DFT results

Cr₂AsSb (P6̄m2)
functional: BLYP
net magnetic moment μ: 1.38 μ_B/atom

CdZn₂SSe₂ (Cm)
functional: MACE-MPA-0 (machine-learned potential)
cell volume per atom: 24.4 Å³ per atom

sodium bismuth titanate (R3)
functional: PBEsol
length of lattice vector a: 5.449 angstrom
c-axis lattice parameter: 13.56 angstrom
crystal density: 6.052 g/cm3
mean nearest-neighbour (NN) spacing: 1.970 angstrom
mean bond length at the Ti site for 3-fold coordination: 1.868 angstrom
measured: Na0.5Bi0.5TiO3 (alloy, rhombohedral perovskite, R3c): density = 6.01 g/cm³ (ceramic, X-ray density, powder XRD Rietveld)

WMoSeTe3 (P3m1), P substituting for Te (site 1 of 3), 1 in 12
functional: rev-vdW-DF2
remark: doubtful: the moment doesn't fit the electron count, so bands are partly filled on this k-mesh
net magnetic moment of the simulation cell (spin only): 0.677 μB
maximum site-projected spin moment: 0.094 μB

Hf₂ZrS₂Se₄ (Cm), point defect N_Se (site 4 of 4), 1 in 12
functional: r2SCAN+D3(BJ)
substitution energy: 0.93 eV

BaPbZr₂O₆ (P4/mmm)
functional: PBEsol
computed band gap: 3.31 eV

InBP2 (R3m), Zn substituting for In, 14.3% Zn
functional: PBE
density of states N(E) averaged over approximately E_F ± 0.4 eV: 0.121 states/eV per atom

sodium thioarsenate (P4̄2₁c), (001) face, 10.8 Å film
functional: PBE
mean nearest-neighbour (NN) spacing: 2.457 angstrom
slab thickness between the outermost nuclei: 9.881 angstrom
shortest interatomic distance: 2.193 angstrom

LuYO₃ (P2/m)
functional: PBEsol
m_h* (harmonic average over directions): 0.867 m0

MgZn₂CdO₄ (Pm)
functional: PBEsol
formation energy per atom: -1.64 eV atom⁻¹

GeSiO₄ (P2₁/c), (010) face, 6.5 Å film
functional: vdW-DF-cx
computed band gap: 3.09 eV

GaAlO₃ (R3̄), (0001) face, 8.8 Å film
functional: PBEsol
EA: 2.96 eV

antifluorite magnesium stannide, (110) face, 11.9 Å film
functional: r2SCAN
EA: 3.71 eV

B1 lead telluride, (110) face, 4.6 Å film
functional: PBEsol
VBM depth below vacuum: 4.69 eV
measured: PbTe (Fm-3m): ionisation energy = 4.9 eV (photoemission threshold)

Ti₂SiGe (Pmmm), point defect Zn_Si, 1 in 8
functional: PBEsol
length of lattice vector a: 3.662 angstrom
unit cell dimension b: 3.786 angstrom
c-axis lattice parameter: 4.274 angstrom
average distance from the impurity site to the 12 nearest atoms: 2.762 angstrom
relative change in mean atomic volume: -0.235 %

ScGaN2 (P3m1), (11-20) surface, 5.1 Å film
functional: PBE
EA: 2.92 eV

nickel monoaluminide, thin (110)-oriented layer, about 8 Å thick, with Si for the outermost Al
functional: vdW-DF
density of states N(E) averaged over approximately E_F ± 0.2 eV: 0.449 states/eV per atom

nickel germanide, thin (001)-oriented layer, about 9 Å thick
functional: PBE
workfunction: 4.46 eV

Cd4S3Se (Cm), (010) surface, 8.5 Å film
functional: LDA
EA: 4.65 eV

MgBi2TiS6 (R3), Cd substituting for Bi (site 2 of 2), 1 in 6
functional: MACE-MPA-0 (machine-learned potential)
substitution energy: 0.15 eV

Mg3AsP (Cmme)
functional: PBEsol
conduction-band effective mass: 0.28 m0

Ba₂CaMoO₆ (Fm3̄m), (110) face, 8.9 Å film
functional: PBEsol
surface formation energy: 0.96 J/m2

CoAg (R3̄m)
functional: r2SCAN
density of states N(E) averaged over approximately E_F ± 0.4 eV: 0.602 states/eV per atom
DOS spin polarization near E_F: -56.38 %
maximum site-projected spin moment: 2.011 μB

MgZnSSe (P3m1), (112̄0) face, 4.1 Å film
functional: PBE+U
EA: 3.23 eV

MnPd2Li (Fm-3m), (110) surface, 4.3 Å film
functional: PBEsol
surface formation energy: 1.42 J/m2

B2 CoTi (Pm-3m)
functional: PBE
remark: doubtful
density of states N(E) averaged over approximately E_F ± 0.2 eV: 1.002 states/eV per atom
DOS spin polarization near E_F: 26.32 %

AuSn2 (Fm-3m)
functional: PET-OMat-S (machine-learned potential)
cell volume per atom: 26.1 Å³ per atom
measured: AuSn2 (Pbca): volume = 23.88 Å³/atom (diffraction)

Y₂ScInN₄ (R3m), (112̄0) face, 5.0 Å film
functional: PBEsol
VBM depth below vacuum: 3.58 eV

Fe (Fm-3m), (001) surface, 10.2 Å film
functional: PBE
remark: doubtful: it includes the strain energy of another functional's geometry
surface formation energy: 2.03 J/m2
measured: Fe (Im-3m): mean surface energy = 1.95 J/m²

PtPdSi (I-4m2), neutral Pt-on-Si antisite, under +3% of biaxial strain in the (001) plane, 24-atom cell
functional: PBEsol
average outward breathing displacement of the defect's nearest neighbours: 0.125 angstrom
maximum change in position of a host atom: 0.140 angstrom

ferroelectric sodium nitrite, (010) face, 5.4 Å film
functional: PBE0@PBE
EA: 2.78 eV

PbCdSeTe (R3m), (112̄0) face, 6.4 Å film
functional: rev-vdW-DF2
EA: 3.37 eV